Ni3Si (space group Pm-3m), at 2.5 GPa / CHGNet 0.3.0 (machine-learned potential) / atomic volume: 10.6 Å^3/atom
intermetallic AuHgSn8 (space group C222, #21), +1.6% [100] uniaxial strain / vdW-DF2 / atomic volume: 31.9 Å^3/atom
Tl3SbTe3 (space group R3m, #160) / GGA-PBE / atomic volume: 37.9 Å^3/atom
KLuS2 (potassium lutetium sulfide) (space group R-3m, #166), under an applied pressure of 1 GPa / GGA-PBE / atomic volume: 24.6 Å^3/atom; vs measured: KLuS2 (R-3m) at ambient pressure: volume 24.61 Å³/atom (301 K, diffraction)
Co3NiSi8 (cobalt nickel silicide) (space group R-3m, #166), biaxially strained by -2% in the (0001) plane / GGA-PBEsol / atomic volume: 12.3 Å^3/atom
B2Al3AsSb4 (space group Imm2) / MACE-MPA-0 (machine-learned potential) / atomic volume: 23.7 Å^3/atom
WMoO6 (space group P4/nmm), +0.5% biaxial strain in the (001) plane / GGA-PBE / atomic volume: 14.5 Å^3/atom
intermetallic Ag5PdSn2 (space group Pm, #6) / PET-OMat-S (machine-learned potential) / atomic volume: 18.8 Å^3/atom
intermetallic InBi (space group Fm-3m, #225) / SevenNet-l3i5 (machine-learned potential) / atomic volume: 31.4 Å^3/atom; vs measured: InBi (P4/nmm): volume 29.88 Å³/atom (diffraction)
La2FeAlO6 (lanthanum iron aluminum oxide) (space group R-3, #148), -4.5% [0001] uniaxial strain / SevenNet-0 (machine-learned potential) / atomic volume: 11.5 Å^3/atom
AlBP2 (space group P1, #1), P1 ordering / PBE+D3 / atomic volume: 15.9 Å^3/atom
ZnSiO3 (space group Imm2, #44), biaxially strained by +1.2% in the (100) plane / GGA-PBEsol / atomic volume: 8.9 Å^3/atom; vs measured: unstrained ZnSiO3 (C2/c): volume 11.05 Å³/atom (diffraction)